Computed values

Within r2SCAN, LiTcO(PO4) in Cmme is found to have an atomic volume of 10.6 Å3/atom.
Within r2SCAN, Cu6ScO8 in Fm-3m is found to have an atomic volume of 12.5 Å3/atom.
SrMnBi2 in I4/mmm was studied in PBE, where its atomic volume equals 30.3 Å3/atom. Experimentally, it has a volume of 30.32 Å³/atom (diffraction).
ThMnSi3 in I4mm was studied in PBE, where its atomic volume equals 17.1 Å3/atom.
Cs2Rb5In2Br9 in Amm2 was studied in r2SCAN+rVV10, where its atomic volume equals 43.7 Å3/atom.
Within r2SCAN, RaBaTi2Se6 in Pmc21 is found to have an atomic volume of 27.2 Å3/atom.
Within r2SCAN+D4, AsN4S4F5 in P21/m is found to have an atomic volume of 15.7 Å3/atom.
Within r2SCAN, NiZnGe in Pnma is found to have an atomic volume of 14.2 Å3/atom.
Within r2SCAN, NaLi5B2N4 in P21 is found to have an atomic volume of 9.9 Å3/atom.
WMoTe4 in Pmn21 was studied in r2SCAN, where its atomic volume equals 27.7 Å3/atom.
SiO2 in Pmc21 was studied in r2SCAN, where its atomic volume equals 16.7 Å3/atom. Measurements on SiO2 (P3121) find a volume of 12.58 Å³/atom (diffraction).
Sr4HgS5 in C2/m (no spin) was studied in r2SCAN, where its atomic volume equals 27.7 Å3/atom.
CsCl2 in I4/mmm was studied in r2SCAN, where its atomic volume equals 39.5 Å3/atom.
Within r2SCAN, LiInF4 in P312 is found to have an atomic volume of 12.8 Å3/atom. As measured, LiInF4 (Pbcn) has a volume of 11.54 Å³/atom (diffraction).
As4S4·2H2O in C2 was studied in r2SCAN+D4, where its atomic volume equals 19.8 Å3/atom.
Within r2SCAN, ThSc2Hf6 in C2/m (no spin) is found to have an atomic volume of 23.7 Å3/atom.